r2SCAN+rVV10 run on BN in P6̄m2, hexagonal, nanosheet, 1 layer finished: calculated bandgap = 5.18 eV [measured: BN (P-6m2): optical gap 5.83 eV (film, 1 layer, UV-vis absorption)]
r2SCAN meta-GGA run on C49 HfSi2 in Cmcm, (001) surface, 7.3 Å film (remark: doubtful: it includes the strain energy of another functional's geometry) finished: surface energy = 1.58 J/m²
PBE+D3(BJ) run on Sn₅ZnO₆ in Pm, monoclinic, nanosheet, 1 layer (remark: doubtful) finished: reciprocal of the direction-averaged inverse hole effective mass = 2.424 m0
PET-MAD-S 1.6 (machine-learned potential) run on C54 TiSi₂ in Fddd, orthorhombic finished: formation energy = -0.53 eV per atom [measured: formation enthalpy -171 kJ/mol (solute-solvent drop calorimetry)]